First-principles data

Compound; Space group; Case; Theory; Remark; Result; experiment
ScSbSeTe₂; R3m; -; SCAN+rVV10; -; V/N 29 Å³ per atom; -
Pd₅YTe; P4/mmm; -; LDA; doubtful: it includes the strain energy of another functional's geometry; ΔHf -0.6 eV/atom; -
HfTa2TiO8; P2/m; at 2.5 GPa; PET-OMat-S (machine-learned potential); -; V/N 12 Å³ per atom; -
Os₉O₁₀; P-1; -; vdW-DF-C09; doubtful: it includes the strain energy of another functional's geometry; ΔHf -0.4 eV/atom; -
MoS₃; Imma; -; PBEsol; -; V/N 19 Å³ per atom; -
Ta3N5; Cmcm; -3% uniaxial strain along [100]; HSE06@PBE; -; calculated band gap 2.6 eV; -
Gd3Ni2Au; Pnma; -; PBE+U; -; total magnetic moment per atom 3.7 μ_B/atom; -
LiNbO3-type SnZnO₃; R3c; -; HSE06; -; calculated band gap 3.0 eV; band gap 3.4 eV
C₁₀HgMn₂O₁₀; P-1; P = 1.5 GPa; optPBE-vdW; -; average electron effective mass 3.79 m0; -
Sb; C2/m; -; r2SCAN+rVV10; -; V/N 31 Å³ per atom; Sb (R-3m): volume 30.20 Å³/atom (diffraction)
Au5Ag; P-62m; -; PBEsol; -; "single-crystal elastic constant C33 225.8 GPa; single-crystal elastic constant C44 25.96 GPa; ν_VRH 0.410; isotropic aggregate VP 3.387 km/s; polycrystalline transverse sound velocity 1.321 km/s; Debye temperature derived from elastic moduli 173.7 K"; -
Co₂TiGe; P4₂/mmc; -; r²SCAN; -; "calculated density 7.904 g/cm^3; average nearest-neighbour interatomic distance 2.526 Å; a-axis lattice constant 5.867 Å; lattice parameter c 5.820 Å"; -
Ni₃Ir₂CoGeSi₅; Pmm2; -; rMS-RPBEl; -; "density of electronic states g(E) within roughly 0.4 eV on either side of the Fermi level 0.302 states/eV per atom; spin polarisation in the vicinity of the Fermi level -8.76 %; max. atomic spin moment ms 0.598 μB"; -
Cu₄Cr; I4/m; -; PBEsol; -; "calculated density 8.617 g/cm^3; average nearest-neighbour interatomic distance 2.539 Å; a-axis lattice constant 5.721 Å; lattice parameter c 3.605 Å; average Cu-site bond length (12 nearest neighbors) 2.554 Å"; -
Cd₅SSeTe₃; R3m; -; revTPSS; -; calculated Eg (direct) 0.347 eV; -
Bi₂NiRuTi₂; I-42d; (001) biaxial strain, ε = -0.8%; r2SCAN+SOC; -; average electron effective mass 0.96 m0; -
LaY2RhPd2Al3; Amm2; +3% uniaxial strain along [001]; r2SCAN+rVV10; -; density of electronic states g(E) within roughly 0.2 eV on either side of the Fermi level 0.642 states/eV per atom; -
ScCaSeS; R3m; -; r²SCAN; -; V/N 21 Å³ per atom; -
Al₅GaP₅As; P3m1; (0001) biaxial strain, ε = -2.4%; PET-OMAD-S (machine-learned potential); -; "ΔE vs. the undeformed cell 13.27 meV/atom; average in-plane normal stress (+ tensile, − compressive) -4.376 GPa"; -
PuRu; Pm-3m; +0.8% uniaxial strain along [110]; LDA; doubtful; total magnetic moment per atom 2.1 μ_B/atom; -
LaPdZn; Pnma; -; HSE06; -; calculated band gap 0.0 eV; -
SnCa₆SiNF; F-43m; -; r²SCAN; -; ΔHf -1.3 eV/atom; -
CoRu₃WTi₃; P4mm; -; HSE06; -; V/N 14 Å³ per atom; -
NiPt₄Fe₅; P4/mmm; -0.75% axial strain in the [001] direction; BEEF-vdW; -; total magnetic moment per atom 1.6 μ_B/atom; -